compound; space group; case; experiment; method; remark; result
α-quartz silica; P3221, trigonal; ε_biax = +0.5% in the (0001) plane; unstrained SiO2 (P3121): volume = 12.62 Å³/atom (diffraction); PET-OMAD-S+D3(BJ) (machine-learned potential); -; volume 12 Å³ per atom
hexagonal Ag2 Ba2 C1 Se1; P-6m2, hexagonal; P = 0.5 GPa; -; PBEsol; -; change in volume -1.003 %
WIn2B2; Imm2; -; -; PBE; -; density of states within about 0.2 eV of the Fermi level 0.327 states/eV per atom
orthorhombic tin platinum sulfide (SnPtS4); Imma, orthorhombic; -; -; PBEsol; -; hole mass (harmonic mean over directions) 0.638 m_e
Li2BiAsF12; P-1; +1.6% biaxial strain in the (001) plane; -; B3LYP; -; calculated band gap 5.0 eV
tetragonal lead tin sulfide (PbSn4S5); I4/mmm, tetragonal; [110] axis strained by +2%, remaining dimensions unchanged; -; PBEsol; -; "mean distance to the nearest neighbour 2.841 Å; shortest distance from S to its first shell of neighbours 2.822 Å; longest distance from S to its first shell of neighbours 2.956 Å"
tetragonal C1 Ge5; I-4m2, tetragonal; -; -; PET-MAD-S 1.6 (machine-learned potential); -; volume 19 Å³ per atom
monoclinic As1 Ga1 In1 Sb1; C2/m, monoclinic; -; -; PBEsol; -; formation energy 0.0 eV per atom
cubic indium nitride; -; uniaxial strain ε = +1.5% along [110]; InN (F-43m): highest zone-centre phonon = 457 cm⁻¹ (film, Raman scattering); GFN1-xTB (tight binding); without LO-TO splitting; highest zone-center phonon 423 cm⁻¹
monoclinic scandium aluminum nitride (Sc5Al2N7); C2/m, monoclinic; -; -; PBEsol; -; calculated smallest direct gap 0.872 eV
hexagonal W-Nb-Co compound WNbCo6; P-6m2, hexagonal; -; -; MACE-MPA-0 (machine-learned potential); -; bulk modulus 249 GPa
MoZrSe4; P-6m2; -1% biaxial strain in the (0001) plane; -; rev-vdW-DF2; without LO-TO splitting; highest zone-center phonon 323 cm⁻¹
cubic antiperovskite Na3OI; -; ε_biax = +2.4% in the (001) plane; -; HSE06@PBE; -; calculated band gap 3.3 eV
trigonal Ga2 N1 P1; P3m1, trigonal; ε_biax = -1% in the (0001) plane; -; r2SCAN; -; density of states within about 0.2 eV of the Fermi level 0.070 states/eV per atom
beta1-divanadium hydride; -; ε_biax = +3% in the (001) plane; V2H (C2/m): a = 4.457, b = 3.002, c = 4.476 Å (powder, 300 K, on the paper's own axes); PBEsol; -; "lattice constant a 4.511 Å; lattice constant b 3.007 Å; lattice constant c 4.285 Å; density 5.929 g/cm³; mean distance to the nearest neighbour 1.776 Å; shortest distance from V to its first shell of neighbours 1.776 Å"
monoclinic ordered Hf0.5Ti0.5O2; P21/c, monoclinic; uniaxial strain ε = -2% along [100]; -; PET-MAD-S 1.6 (machine-learned potential); without LO-TO splitting; highest zone-center phonon 802 cm⁻¹
boron arsenide; -; free-standing 2D crystal; -; LDA; -; ionization energy 5.1 eV
rhombohedral Br1 Hg2 P1; R-3m, rhombohedral; -; -; MACE-MPA-0 (machine-learned potential); -; formation energy 0.0 eV per atom
rhombohedral ordered Ge1.5Si1.5N4; R3, rhombohedral; [0001] axis strained by -3.6%, remaining dimensions unchanged; -; PBEsol; -; electron effective mass 0.45 electron masses
TiPtS2Se2; C2/m; -; -; rVV10; -; "density 6.003 g/cm³; mean distance to the nearest neighbour 2.494 Å; lattice constant a 13.12 Å; lattice constant b 3.600 Å; lattice constant c 6.081 Å; β of the conventional cell 116.4 °"
monoclinic O5 Sb1 Ta1; Pm, monoclinic; -; -; PBE; doubtful; electron effective mass 0.50 electron masses
orthorhombic ordered Ga0.4Al0.6Sb; Imm2, orthorhombic; ε_biax = -2.25% in the (100) plane; -; rSCAN; -; hole mass (harmonic mean over directions) 0.168 m_e
hexagonal tantalum niobium tungsten carbide (TaNbWC3); P-6, hexagonal; -; -; PBE; -; "lattice constant a 5.277 Å; lattice constant c 2.947 Å; density 11.54 g/cm³; mean distance to the nearest neighbour 2.133 Å"
rhombohedral vanadium chromium aluminum oxide (VCr2AlO6); R3, rhombohedral; ε_biax = +2% in the (0001) plane; -; SevenNet-0+D3(BJ) (machine-learned potential); not the ground state; "energy relative to the unstrained cell 6.831 meV/atom; mean in-plane stress, positive in tension 5.540 GPa"
hexagonal As2 Be1 Ce2 Te1; P-6m2, hexagonal; P = 1.5 GPa; -; PBEsol; -; largest spin moment on one atom 0.847 μB
rhombohedral ruthenium tantalum oxide (RuTa3O8); R-3, rhombohedral; -; -; AM05; doubtful: it includes the strain energy of another functional's geometry; formation energy -2.1 eV per atom
cubic cobalt monosilicide; F-43m, cubic; -; -; LDA; -; "density of states within about 0.2 eV of the Fermi level 0.489 states/eV per atom; mean Fermi velocity 5.891 10⁵ m/s"
Hf3TiS8; P-3m1; -; -; rVV10; -; "lattice constant a 3.619 Å; lattice constant c 23.24 Å; density 5.289 g/cm³; mean distance to the nearest neighbour 2.541 Å"
rhombohedral Al1 As1 In1 P1; R3m, rhombohedral; ε_biax = +0.8% in the (11-20) plane; -; LDA; -; electron effective mass 0.08 electron masses
monoclinic Co-Au-In compound Co7AuIn4; P2/m, monoclinic; -; -; r2SCAN; -; formation energy 0.2 eV per atom
monoclinic Co3 Ge1 Pd1 Si3; Pm, monoclinic; -; -; PBEsol; -; density of states within about 0.2 eV of the Fermi level 0.347 states/eV per atom
tetragonal thorium germanide (Th3Ge2); P4/mbm, tetragonal; ε_biax = -2.25% in the (001) plane; -; rev-vdW-DF2; -; calculated band gap 0.0 eV